- Ag2Sb2MnSe6 (C2/m, monoclinic): MS0 mean density of states in a window of roughly ±0.4 eV centred on EF 0.382 states/eV per atom, spin polarization near EF 35.83 %, maximum site-projected spin moment 4.217 μB
- 6H-zinc sulfide, +3% uniaxial strain along [11-20]: GGA-PBEsol electron effective mass m* 0.17 mₑ [measured: unstrained ZnS (hexagonal (C6v)): electron mass = 0.28 m_e (single crystal)]
- TiCo2Si2 (I4/mmm, tetragonal): MVS mean density of states in a window of roughly ±0.2 eV centred on EF 0.552 states/eV per atom
- CoMn2Si3 (Cmmm, orthorhombic), +1.5% uniaxial strain along [100]: r²SCAN atomic volume 14 Å^3/atom
- PbBi2SnO6 (R3, rhombohedral): HSE06 (remark: doubtful: it includes the strain energy of another functional's geometry) E_form -1.2 eV/atom
- Ni5Pt6Si (Cmmm, orthorhombic): HSE06 (remark: doubtful: it includes the strain energy of another functional's geometry) E_form -0.5 eV/atom
- In6NSb5 (Pmm2, orthorhombic): PET-OMAD-S (machine-learned potential) lowest optical-branch frequency at the BZ center (negative for an imaginary mode) 26.90 1/cm
- C2H5Cl (P2_1/c, monoclinic), at 1 GPa: r²SCAN+D3(BJ) a 5.104 Å, cell parameter along the b axis 9.365 Å, c lattice constant 7.416 Å, theoretical density 1.440 g/cc, nearest-neighbor distance averaged over all atoms 1.178 Å, minimum first-shell distance around H 1.085 Å [measured: C2H5Cl (P21/c): a = 5.282, b = 9.815 Å (single crystal, 100 K, single-crystal X-ray diffraction, on the paper's own axes)]
- TiIn2KCl6 (R3, rhombohedral), -2% uniaxial strain along [1-100]: GGA-PBEsol c lattice constant 18.06 Å, theoretical density 3.056 g/cc, nearest-neighbor distance averaged over all atoms 2.590 Å, minimum first-shell distance around In 3.031 Å, longest center-to-vertex distance in the In coordination polyhedron 3.339 Å
- ReSrF6 (R-3m, rhombohedral), on the lattice of BaReF6: HSE06 (remark: doubtful) electron effective mass m* 5.12 mₑ
- TaZrSTe3 (P3m1, trigonal), +1.5% biaxial strain in the (0001) plane: HSE06+D3(BJ) mean density of states in a window of roughly ±0.2 eV centred on EF 0.482 states/eV per atom, total energy per atom referenced to zero strain 4.825 meV/atom, mean in-plane normal stress in the tension-positive convention 2.024 GPa
- ZnMn2SnO6 (R3), spins ferromagnetic: GGA-PBEsol atomic volume 11 Å^3/atom
- ordered In0.8Ga0.2P0.6As0.4 (Cm, monoclinic): PET-MAD-S 1.6 (machine-learned potential) E_form -0.4 eV/atom
- Al4GaBSb6 (P3m1, trigonal): HSEsol atomic volume 27 Å^3/atom
- In2PdNi (Pmm2, orthorhombic), +1% biaxial strain in the (001) plane, other dimensions held: r²SCAN mean density of states in a window of roughly ±0.4 eV centred on EF 0.405 states/eV per atom, total energy per atom referenced to zero strain 2.986 meV/atom, mean in-plane normal stress in the tension-positive convention 2.783 GPa
- GaIn2Mg3Ba3 (P-62m, hexagonal), +1% biaxial strain in the (11-20) plane: AM05 mean density of states in a window of roughly ±0.2 eV centred on EF 0.928 states/eV per atom